First-principles data

MoPt4Ni3 (I4/mmm), at 1.5 GPa; r²SCAN; V/N 13 A^3/atom
erbium lead boride Er3PbB (Pm-3m, cubic); PBEsol; formation energy per atom -0.4 eV per atom
V2Pt2Se7Te (P3m1, trigonal), in the ferromagnetic phase; vdW-DF2; calculated E_gap 0.0 eV
Nb2GaC MAX phase (P63/mmc), +1% uniaxial strain along [0001], other dimensions held; LDA; electronic density of states near the Fermi level (within about 0.2 eV) 0.441 states/eV per atom
Cr-Au compound Cr3Au (Pm-3n, cubic); PBEsol; wavenumber of the lowest-lying optical phonon at the Brillouin zone centre (negative if imaginary) 68.21 cm-1
Ag-Pt-Cu-Al compound AgPtCuAl5 (P4mm, tetragonal), -0.75% [001] uniaxial strain; SevenNet-l3i5 (machine-learned potential); V/N 15 A^3/atom
Mg-Rh-In compound Mg2RhIn (Cmcm, orthorhombic), [001], [010] shear strain component = +3.6%; r²SCAN; electronic density of states near the Fermi level (within about 0.2 eV) 0.405 states/eV per atom; strain-induced change in total energy 3.092 meV atom⁻¹; shear stress τ 1.441 GPa
Co4RuNi (P-6m2); LDA; formation energy per atom 0.1 eV per atom
V-W-Nb compound V2WNb2 (R-3m, rhombohedral); LAK; calculated E_gap 0.0 eV
lithium tungsten fluoride Li2WF6 (P312, trigonal); PET-MAD-S 1.6 (machine-learned potential) (remark: doubtful: it relaxed to a cell whose proportions differ from the given one's by over 8%); V/N 11 A^3/atom
Mo10B4AsP (I422), -1% uniaxial strain along [100]; PET-OMAD-S (machine-learned potential); V/N 12 A^3/atom
plutonium oxide PuO (R-3m, rhombohedral), +2.4% uniaxial deformation along [1-100], cell otherwise fixed; PBEsol (remark: doubtful); electronic density of states near the Fermi level (within about 0.4 eV) 1.753 states/eV per atom; strain-induced change in total energy 7.418 meV atom⁻¹
potassium lanthanum iodide KLaI4 (P4/mmm, tetragonal); WC; calculated E_gap 1.7 eV
FeC4O4 (Ibam, orthorhombic), +2% [100] uniaxial strain; r2SCAN+rVV10; cell length a 6.747 Å; c lattice constant 5.420 Å; volumetric mass density 2.251 g/cm3; average nearest-neighbor distance 1.223 Å; minimum first-shell coordination distance d_min of O 1.151 Å; distance from O to its farthest first-shell neighbor 1.152 Å
rhenium boride ReB2 (P63/mmc, hexagonal); MS-PBEl; V/N 9 A^3/atom
Ba-Au-Bi compound BaAu4Bi4 (I4/m, tetragonal), same cell size and shape as CaAu4Bi4; PBEsol+D3(BJ); electronic density of states near the Fermi level (within about 0.2 eV) 0.357 states/eV per atom
SrCaIrAuIn4 (P1, triclinic), (001) plane strained biaxially by +1%; PBEsol; V/N 23 A^3/atom
LiNaBi2Se4 (P2/m); BEEF-vdW; calculated direct band gap 1.259 eV
Sc-Cr-Pd compound Sc2CrPd9 (P4/mmm, tetragonal); r²SCAN; magnetic moment per atom 0.3 μB per atom
cesium aluminum telluride CsAlTe2 (Ama2, orthorhombic); PBEsol; formation energy per atom -0.8 eV per atom
NaMnPO5 (P-1, triclinic); r²SCAN (remark: doubtful); harmonic mean of the directional hole effective masses 1.968 m_e
indium vanadium oxide In3VO7 (R3m, rhombohedral), (0001) plane strained biaxially by +2%; rVV10; calculated direct band gap 2.514 eV
Nb4GaC2P (P-6m2), at 3 GPa; r²SCAN; volumetric strain -1.443 %
W-Nb-Mo compound W4NbMo5 (P4/mmm, tetragonal); vdW-DF-C09 (remark: doubtful); electronic density of states near the Fermi level (within about 0.2 eV) 0.620 states/eV per atom
Ti-Cr-Ir-Zn compound TiCrIrZn (F-43m, cubic), -3% [001] uniaxial strain; PBEsol; volumetric mass density 10.86 g/cm3; average nearest-neighbor distance 2.610 Å; minimum first-shell coordination distance d_min of Zn 2.610 Å; distance from Zn to its farthest first-shell neighbor 2.610 Å; average strain perpendicular to the loading direction 1.124 %
yttrium uranium oxide YUO4 (P4/mmm, tetragonal), (001) plane strained biaxially by +2.4%; r²SCAN; magnetic moment per atom 0.2 μB per atom
Mo-V-Co compound Mo4VCo5 (P4/mmm, tetragonal); PBEsol; electronic density of states near the Fermi level (within about 0.2 eV) 0.840 states/eV per atom
Mo4SSe3Te4 (Cm, monoclinic), pressure: 8 GPa; r2SCAN+rVV10; V/N 20 A^3/atom
Co-Pd-Ni compound Co4PdNi (Cm, monoclinic); MACE-MPA-0 (machine-learned potential); V/N 12 A^3/atom
B2O3-I, -3% [0001] uniaxial strain; PBEsol; V/N 9 A^3/atom [lab value: unstrained B2O3 (P3121): volume 9.05 Å³/atom (diffraction)]
HfV2Te4 (Cm); MACE-MPA-0 (machine-learned potential); wavenumber of the lowest-lying optical phonon at the Brillouin zone centre (negative if imaginary) 56.54 cm-1
Pb2SeTe, nanosheet; r²SCAN (remark: doubtful); electron affinity 3.2 eV